Q: What does HISS give for the (010) face of Pb4 S1 Se4 Sn1 (space group C2/m) (6.4 Å film)?
A: The work function Φ is 3.92 eV.

Task: estimate the r²SCAN result for As1 Sc1 Se1 Y1 (space group R3m).
Answer: lattice parameter a 3.916 Å and length of lattice vector c 20.49 Å

Q: What does HSE06 give for AgSbH5F (space group I4mm) (remark: doubtful: it includes the strain energy of another functional's geometry)?
A: The E_f is 0.01 eV per atom.

Task: estimate the optB88-vdW result for C1 N3 Nb2 Ti2 (space group P4/mmm).
Answer: N(E) within ~0.4 eV of EF 0.449 states/eV per atom

Task: estimate the PBEsol result for the (110) face of Cr2 Fe1 Se4 (space group C2/m) (17.0 Å film).
Answer: surface energy γ 0.84 J/m^2

Task: estimate the r²SCAN result for an O substitutional on N (site 3 of 4) in ordered Sc₀.₈₇₅Al₀.₁₂₅N (space group P2/m) (1 in 16).
Answer: lattice parameter a 5.463 Å, cell parameter along the b axis 3.132 Å, length of lattice vector c 10.42 Å, mean dopant-site bond length (CN = 6) 2.267 Å and relative change in volume per atom -0.233 %

Q: What does r2SCAN+D4 give for the neutral C interstitial in Au1 Ga7 La2 (space group P4̄m2) (30-atom cell, from the pure elements) (remark: doubtful: it includes the strain energy of another functional's geometry)?
A: The formation energy E_f is 2.37 eV.

Task: estimate the HSE06 result for MgTiO₃ (magnesium titanate) (space group P1̄).
Answer: E_f -3.01 eV per atom
Measurements on MgTiO3 (R-3) find a formation enthalpy of -1570 kJ/mol, or -3.26 eV/atom (298 K, Kubaschewski's thermochemical tables).